Formula, Space group, Case, Method, Computed smallest direct gap [eV], experimental value
β-quartz GeO2, -, -, PBE0@PBE, 5.697, "GeO2 (rutile, P42/mnm): optical gap 5.35 eV (direct-allowed transition)"
Ga1 In1 S2, "P-6m2, #187", -, PBE+D3(BJ), 1.036, -
Hf1 O4 Zr1, "P-4m2, #115", at 3 GPa, AM05, 4.357, -
Lu4 O12 Ti3, "R-3, #148", lattice fixed to that of La4Ti3O12, PBEsol, 2.164, -
Mg1 Pb1 S1 Se1, "R3m, #160", -, HSE06@PBE, 1.663, -
S1 Sb2 Te2, "R3m, #160", "(0001)-plane biaxial strain: +1%, cell clamped out of plane", LDA, 0.287, -
C5 Si4 Sn1, "R3m, #160", uniaxial strain ε = -1.6% along [0001], GFN1-xTB (tight binding), 2.699, -
Li3Sb, Fm-3m, -, PBE, 2.308, "Li3Sb (Fm-3m): smallest direct gap 3.1 eV (film, optical)"
BeCd4Se2Te3, Cm, +1% uniaxial strain along [001], HSE06@PBE, 1.294, -
O9 Pb3 Sn1 Zr2, "P4/mmm, #123", at 3 GPa, HSE06, 3.565, -
Ga4 S1 Se1 Te2, "Cm, #8", -, HSE06@PBE, 1.057, -
CsSnCl2Br, P4/mmm, +2% biaxial strain in the (001) plane, HSE06@PBE, 1.363, "unstrained CsSnCl2Br (alloy, Pm-3m): band gap 2.42 eV (diffuse reflectance)"
C1 Si1, "R-3m, #166", -, PBE0@PBE, 3.296, "C1 Si1 (3C, F-43m): smallest direct gap 6.0 eV (298 K)"
Cd1 Mg5 O6, "Cmmm, #65", at 5 GPa, HSE06@PBE, 5.389, -
HT-LiCoO2, -, -, HSE06, 4.113, -
Mo1 O3, -, "2D slab, biaxial in-plane strain ε = +2.25%", HSE06@PBE, 4.539, -